crystal  space group  system  functional  work function Φ [eV]  observed
niobium carbide (NbC)  #194  (10-10) face, 8.1-Å-thick slab  DFT-PBE  3.5  NbC (Fm-3m): work function = 3.8 eV
scandium gold germanide (ScAuGe)  #186  (10-10) face, 7.5-Å-thick slab  DFT-PBEsol  4.8  -
Mg2Pb  P-3m1  (10-10) surface, 5.9 Å film  DFT-PBEsol  3.5  -
löllingite-type RuAs2  -  (100) face, 5.4-Å-thick slab  DFT-PBE  4.8  -
PdNi intermetallic  -  (110)-oriented film, ~9 Å thick ({100} of the parent cubic lattice), outermost Pd replaced by Cu  DFT-PBEsol  4.9  -
vanadium oxide (VO2)  -  (100)-oriented film, thickness of about 11 Å, with substitution of the outermost O by S  DFT (r2SCAN)  6.1  -
AlB2-type VB2  #191  (11-20) face, 4.5-Å-thick slab  MS2  5.3  VB2 (P6/mmm): work function = 3.88 eV (probably effective work function, type uncertain, thermionic emission)
ordered Sc0.5In0.5N  -  (110)-oriented film, ~9 Å thick ({100} of the parent cubic lattice), outermost Sc replaced by Ga  DFT-PBE  4.5  -
PdZnAl intermetallic  -  (110)-oriented film, slab thickness of about 8 Å  optB86b-vdW  4.2  -
α-HgNa  -  (001) face, 5.4-Å-thick slab  DFT (r2SCAN)  2.8  -
LaCoAl4 intermetallic  #51  (001) face, 13.8-Å-thick slab  DFT-PBEsol  3.2  -
ordered TiSi0.5Ge0.5  #12  (100) face, 8.7-Å-thick slab  DFT-PBE  3.7  -
platinum nickel germanide (PtNiGe2)  #26  (010) face, 11.9-Å-thick slab  DFT-PBEsol  4.8  -
fcc Ir  #225  (001) face, 5.8-Å-thick slab  PBE+rVV10L  5.4  work function = 5.86 eV ((001) face, photoemission in a two-photon photoemission setup)
Sn2Si2Ge3C  #8  (010) face, 5.8-Å-thick slab  DFT-PBEsol  4.4  -
W  Im-3m  (110) surface, 4.5 Å film  DFT-PBE  4.6  work function = 5.3 eV (single crystal, (110) face, Richardson work function, from slope of Richardson plot, thermionic emission)